{"formula": "GaAlO3", "sg": "Cm", "case": "+2% biaxial strain in the (001) plane", "xc": "HSE06@PBE", "theoretical energy band gap [eV]": 4.83, "lab value": "GaAlO3 (alloy, R-3c): band gap = 6.45 eV (film, XPS energy-loss onset)"}
{"formula": "ordered Hg0.8Cd0.2Te", "sg": "Imm2, orthorhombic", "xc": "DFT-LDA", "theoretical energy band gap [eV]": 0.00, "lab value": "Hg0.8Cd0.2Te (alloy, F-43m): band gap = 0.16 eV (298 K, optical absorption)"}